DFT results

We ran HSE06 hybrid DFT on Bi substituting for Ni (site 1 of 2) in Ni3V2O8 (Cmce) (1 in 6) and found that its theoretical largest spacing between adjacent energy levels near the Fermi level is 2.388 eV, its theoretical energy separation between the highest filled and lowest empty states is 0.000 eV, its total magnetization of the cell is 9 μ_B and its highest spin magnetic moment among all atomic sites is 1.709 μ_B. In the lab, undoped Ni3V2O8 (Kagome staircase, commensurate antiferromagnetic state, Cmce) shows a band gap of 2.35 eV (single crystal, 1.6 K, optical absorption).